First-principles data

cubic Li2S; PBEsol; bulk modulus 43 GPa; vs measured: bulk modulus = 52 GPa
TaC (P-62m), on the lattice of TaN; LDA; calculated band gap 0.00 eV
B2 AlCo (Pm-3m), under biaxial strain of -0.5% in the (001) plane; WC; density of states within about 0.2 eV of the Fermi level 0.400 states/eV per atom; mean Fermi velocity 2.948 10⁵ m/s
NaNCO (R3m), under biaxial strain of +1% in the (0001) plane; mBJ; electron effective mass 0.71 electron masses
α-Al; PBEsol; bulk modulus 83 GPa; vs measured: bulk modulus = 75.5 GPa (293 K)
chalcopyrite ZnSiAs2; PBE; volume 22.2 Å³ per atom
B1 BaS; PBE0; calculated smallest direct gap 4.142 eV; vs measured: smallest direct gap = 3.94 eV (NaCl structure, 2 K, at X)
zincblende GaP (F-43m); LDA; bulk modulus 91 GPa; vs measured: bulk modulus = 88 GPa (293 K)
antifluorite SnMg2 (Fm-3m), under biaxial strain of +2% in the (001) plane; PET-OMat-S (machine-learned potential); energy relative to the unstrained cell 3.646 meV/atom; mean in-plane stress, positive in tension 1.194 GPa
Bi2Mg2Ca (P-3m1); PBEsol; volume 29.5 Å³ per atom; vs measured: volume = 29.76 Å³/atom (diffraction)
SrGe2 (P6/mmm); r²SCAN; formation energy -0.48 eV per atom
akimotoite (MgSiO3) (R-3); r²SCAN (remark: doubtful); hole mass (harmonic mean over directions) 2.482 m_e
zinc-blende ZnS (F-43m), +1.5% biaxial strain in the (001) plane; PBEsol; calculated smallest direct gap 1.961 eV; vs measured: unstrained ZnS (β, zincblende, F-43m): band gap = 3.84 eV
AuCs (Pm-3m), under biaxial strain of +1.2% in the (110) plane; PBEsol; density 7.542 g/cm³; mean distance to the nearest neighbour 3.590 Å; shortest distance from Au to its first shell of neighbours 3.590 Å; longest distance from Au to its first shell of neighbours 3.637 Å; strain normal to the (110) plane -0.752 %; vs measured: unstrained AuCs (CsCl type, Pm-3m): density = 7.065 g/cm³
LiHgAs (F-43m); PBEsol; bulk modulus 53 GPa
B3 BeS; AM05; shear modulus (Hill average) 65.98 GPa; Young's modulus (Hill average) 160.5 GPa; elastic constant C11 157.6 GPa; elastic constant C12 62.77 GPa; elastic constant C44 82.33 GPa